6R-TaS₂, two-dimensional (2D) nanosheet, 2 layers by PBE (remark: doubtful) => work function 5.04 eV; vs observed: TaS2 (P63/mmc): work function = 5.6 eV
NbW (space group P21/m), (001) surface, 5.3 Å film by PBE => work function 3.77 eV